Computed values

Experiment gives YAuSi (P63mc) a volume of 20.03 Å³/atom (diffraction).
Q: What does r2SCAN give for YAuSi (P63/mmc)?
A: The volume is 20.7 Å3/atom.

Task: estimate the r2SCAN+rVV10 result for BeCdSi2P4 (I-4).
Answer: volume 18.8 Å3/atom

Task: estimate the r2SCAN result for TaW4 (R-3m).
Answer: volume 16.2 Å3/atom

Q: What does r2SCAN give for Li2Sn2S3 (C2/m)?
A: The volume is 21.9 Å3/atom.